First-principles data

- In3AlP2As2 in Cmm2: GW (G₀W₀@HSE06) calculated bandgap energy 1.64 eV
- trigonal Zr$_{6}$N$_{6}$TeS$_{2}$ in P$\bar{3}$1m: r²SCAN C$_{33}$ 257.7 GPa, C$_{44}$ 92.64 GPa, ν (Hill average) 0.281, longitudinal sound velocity v$_{l}$ (polycrystalline) 6.693 km s⁻¹, polycrystalline shear wave velocity 3.693 km s⁻¹, Debye temperature from elastic constants 492.5 K
- tetragonal MnW$_{3}$Co$_{8}$ in P$\bar{4}$m2: HSE06 net magnetization 1.64 μ_B/atom
- hexagonal Fe$_{2}$CoNi in P$\bar{6}$m2: EAM (force field) C$_{44}$ 42.34 GPa, ν (Hill average) 0.359, longitudinal sound velocity v$_{l}$ (polycrystalline) 4.975 km s⁻¹, polycrystalline shear wave velocity 2.330 km s⁻¹, Debye temperature from elastic constants 348.4 K
- trigonal Cd$_{3}$Hg$_{3}$S$_{2}$Te$_{4}$ in P3m1: PET-OMat-S (machine-learned potential) G$_{VRH}$ 13.04 GPa, E$_{VRH}$ 35.06 GPa, C$_{11}$ 54.90 GPa, C$_{12}$ 31.07 GPa, C$_{13}$ 25.25 GPa, C$_{33}$ 65.83 GPa
- orthorhombic WCoNi$_{2}$Si$_{5}$ in Imm2: LDA density of states N(E) averaged over approximately E$_{F}$ ± 0.2 eV 0.529 states/eV per atom
- C2H5NO2 in P21, at 4 GPa: rVV10 volume 6.8 Å³/atom [experimental value: C2H5NO2 (P21) at ambient pressure: volume = 7.89 Å³/atom (290 K, diffraction)]
- monoclinic ordered Ge$_{0.5}$Sn$_{0.5}$SSe in Cm: vdW-DF calculated bandgap energy 0.51 eV
- Y7LuC3N in R3m, at 1.5 GPa: HSE06 volume 21.7 Å³/atom
- La2NiCu in Amm2: r²SCAN density of states N(E) averaged over approximately E$_{F}$ ± 0.2 eV 0.937 states/eV per atom, average band velocity magnitude at E$_{F}$ 3.331 10⁵ m/s
- cubic MnRu$_{2}$Zn in Fm$\bar{3}$m: PBEsol (remark: not the ground state) bulk modulus B 236 GPa
- Ag2Li2RhO4 in C2/m: PBEsol E$_{form}$ -0.88 eV atom⁻¹